DFT results

## β-cobalt metal, (001) slab, 3.5 Å film
GGA-PBEsol results
net magnetization: 1.8 μ_B/atom

## GeSiC [P3m1], (11-20) surface, 9.9 Å film
GGA-PBEsol results
work function: 4.5 eV

## Rb2SBr3I3 [R3m], Sr substituting for Rb (site 1 of 2), 12.5% Sr
GGA-PBEsol results
a: 7.587 Å
lattice parameter c: 18.33 Å
average nearest-neighbor distance at the 12-coordinate dopant site: 3.641 Å
per-atom volume change ΔV/V_0: -1.686 %

## TlSe-type indium(II) telluride, Br_Te, 6.25% Br
GGA-PBE results
calculated HOMO-LUMO gap: 0.000 eV

## MgZnO2 [R-3m], neutral V_O, 28-atom cell, from the pure elements
GGA-PBE results
E_f: 5.3 eV

## GeSb2SeTe3, neutral V_Se in a sheet, 28-atom cell
GGA-PBEsol results
remark: doubtful
ionization potential: 4.2 eV

## In2AlGa3N6 [Cm]
PBEsol+D3(BJ) results
effective mass of electrons: 0.14 m0

## magnesium silver antimonide [I-4m2], neutral H_i, under +1.2% of biaxial strain in the (001) plane, 24-atom cell
TPSS results
density of states within about 0.4 eV of the Fermi energy: 0.177 states/eV per atom

## TiCu [P-6m2], (11-20) slab, 6.6 Å film
MACE-MPA-0 (machine-learned potential) results
surface energy σ: 1.5 J/m2

## LiBiCl4 [C2/m], sheet, 2 layers
LDA results
ionization potential: 7.5 eV

## cubic diamond (carbon), (110) slab, 5.0 Å film, hydrogen-capped
PBE+D3(BJ) results
remark: doubtful
calculated energy gap: 3.9 eV
expt.: bulk C (diamond, Fd-3m): band gap = 5.4 eV (300 K)

## lanthanum orthoniobate [P2/c]
SCAN results
calculated energy gap: 3.8 eV
expt.: LaNbO4 (C2/c): optical gap = 4.35 eV (from a fit that allows for excitons, at an unstated temperature, by diffuse reflectance, on a powder)

## FeNiB, film with its surfaces parallel to the (010) planes, about 8 Å thick ({100} on the underlying tetragonal axes), with Pd for the outermost Fe
GGA-PBEsol results
work function: 4.5 eV

## Ti2CO [R-3m], N_C, 1 in 7
PET-MAD-S 1.6 (machine-learned potential) results
ΔE_sub: -1.5 eV

## Ta6In5 [P6_3/mmc], neutral V_In (next to 2 In and 6 Ta), 44-atom cell
r²SCAN results
remark: doubtful: the average over energy may be far from the value at the Fermi level itself, and can even change the other way
density of states within about 0.4 eV of the Fermi energy: 0.503 states/eV per atom

## Ta2Se [P4/nmm], (100) slab, 6.7 Å film
GGA-PBEsol results
work function: 4.0 eV

## Ge2SiC [P-4m2], P_Ge, 1 in 16
LDA results
remark: doubtful: it includes the strain energy of another functional's geometry
ΔE_sub: 0.2 eV

## RhAl3 [Pm-3m], (111) slab, 8.9 Å film
LDA results
density of states within about 0.2 eV of the Fermi energy: 0.392 states/eV per atom

## gold [Fm-3m]
GGA-PBEsol results
density of states within about 0.4 eV of the Fermi energy: 0.279 states/eV per atom

## TaWN2 [Pmm2], O_N (site 2 of 6), 16.7% O
GGA-PBEsol results
a: 2.899 Å
unit cell dimension b: 2.871 Å
lattice parameter c: 15.02 Å
average nearest-neighbor distance at the 6-coordinate dopant site: 2.256 Å
per-atom volume change ΔV/V_0: 0.734 %

## TaMoSe3Te [P3m1], P substituting for Se (site 1 of 3), 1 in 12
rev-vdW-DF2 results
a: 3.425 Å
lattice parameter c: 13.27 Å
average nearest-neighbor distance at the 3-coordinate dopant site: 2.429 Å
per-atom volume change ΔV/V_0: -0.449 %

## PdNiSi2 [P2_1/m], (001) slab, 11.8 Å film
GGA-PBE results
density of states within about 0.2 eV of the Fermi energy: 0.435 states/eV per atom

## Ti2PtAu [P4/mmm], (110) slab, 6.0 Å film
GGA-PBEsol results
surface energy σ: 1.9 J/m2

## Cu2Zn [Cmcm]
GGA-PBEsol results
volume: 12 Å³/atom

## Cu2InAlO4 [C2/m]
GGA-PBEsol results
volume: 12 Å³/atom

## Pt3Fe [P4/mmm], neutral V_Pt (site 2 of 2), 32-atom cell, Pt-rich
GGA-PBE results
E_f: 1.6 eV

## AgAuIn2O4 [P-6m2]
MACE-MPA-0 (machine-learned potential) results
bulk modulus K: 102 GPa

## cadmium orthosilicate [Pbam], (010) slab, 14.6 Å film
HSE06+D4 results
ionization potential: 6.0 eV

## beta-indium(II) selenide [P6_3/mmc]
PET-OMat-S+D3(BJ) (machine-learned potential) results
volume: 30 Å³/atom

## Cu2Sb-type manganese aluminum germanide, (100) slab, 3.8 Å film
rVV10 results
calculated energy gap: 0.0 eV
expt.: bulk MnAlGe (P4/nmm): band gap = 0 eV (metallic, no gap)

## Ge9SnSi2 [Cm]
PET-OMAD-S (machine-learned potential) results
mixing energy relative to Ge3Si and Ge3Sn in the Cm structure: 8.919 meV/atom

## HfZrTi2O8 [Imm2], (100) surface, 10.1 Å film
HSE03 results
calculated smallest direct gap: 2.997 eV